First-principles data

Crystal, Space group, System, expt., Theory, Remark, Average volume per atom [Å³/atom]
Ta5V, P-3m1, -, -, MS-PBEl, -, 17
MoFeCoSi, "F-43m, no. 216", -, -, DFT (PBEsol), -, 12
ordered FrCs1.5Na0.5H3, "Cm, no. 8", -, -, HSE06 hybrid DFT, -, 30
ordered Mg0.25Hg0.25Zn0.5Se, "I-42m, no. 121", -, -, r2SCAN meta-GGA, -, 25
NdRuAsO, "P4/nmm, no. 129", -, -, HSE06 hybrid DFT, -, 17
distrontium silicate (Sr2SiO4), "Fddd, no. 70", -, -, PET-MAD-S 1.6 (machine-learned potential), -, 15
MgBi4O8, "P-1, no. 2", under biaxial strain of -1% in the (001) plane, -, DFT (PBEsol), -, 15
TiZn2Si, "C2/m, no. 12", -, -, HSE12+SOC, -, 14
AgCdSn, "I4mm, no. 107", -, -, r2SCAN meta-GGA, -, 22
Ca2Co3Au, R-3m, -1% biaxial strain in the (10-10) plane, -, HSE06 hybrid DFT, -, 18
ordered MgHf0.5Zr0.5Cu2, "P4/mmm, no. 123", -, -, PET-MAD-S 1.6 (machine-learned potential), -, 16
BeHgS2, "Cm, no. 8", -, -, DFT (PBEsol), -, 19
ordered Cs0.5K0.25Rb0.25CaSb, "I4mm, no. 107", under uniaxial strain of -1% in the [100] direction, -, MACE-MPA-0 (machine-learned potential), -, 41
BaZrF6, Cmme, -, "volume = 15.02 Å³/atom (293 K, diffraction)", SevenNet-l3i5+D3(BJ) (machine-learned potential), -, 15
Cs3RbAuI2Cl, "Pm, no. 6", -, -, DFT (PBEsol), -, 47
WMoCuPt, "Pmmm, no. 47", -, -, DFT (PBEsol), -, 14
ordered InP0.2As0.6Sb0.2, "Imm2, no. 44", -, -, GFN1-xTB (tight binding), -, 29
CaMgLaAg, "F-43m, no. 216", -, -, r2SCAN+rVV10, -, 28
OI2, "I4_1/amd, no. 141", -, -, DFT-LDA, doubtful, 25
ordered Cd0.25Zn0.75Se0.75Te0.25, "P3m1, no. 156", -, -, WC, -, 25
Sc3Bi2S, "Immm, no. 71", -, -, r2SCAN meta-GGA, -, 24
WRhCu2, P4/mmm, -, -, SG4, -, 13
SiSeS, "I2_12_12_1, no. 24", -, -, DFT (PBEsol), -, 24
LiGaS2, P-4m2, -, LiGaS2 (Pna21): volume = 20.01 Å³/atom (diffraction), TM, -, 19
CrZrWN3, "P3m1, no. 156", -, -, optB88-vdW, -, 10
delafossite copper(I) gallium oxide, -, -, volume = 11.32 Å³/atom (diffraction), PET-OMat-S+D3(BJ) (machine-learned potential), -, 11
nickel monogermanide (NiGe), "P2_13, no. 198", -, NiGe (Pnma): volume = 13.40 Å³/atom (diffraction), DFT (PBEsol), -, 13
TiPdSi, "P-6m2, no. 187", -, -, PET-OMAD-S (machine-learned potential), -, 14
Ba3SnS4, "Pmm2, no. 25", at 8 gigapascals, -, r2SCAN meta-GGA, -, 26
LaRhH6, "R-3m, no. 166", -, -, DFT-LDA, -, 9
Ag3Ga, "Pm-3m, no. 221", -, -, DFT-LDA, -, 16
Sc4InN5, Immm, -, -, PBE0, -, 12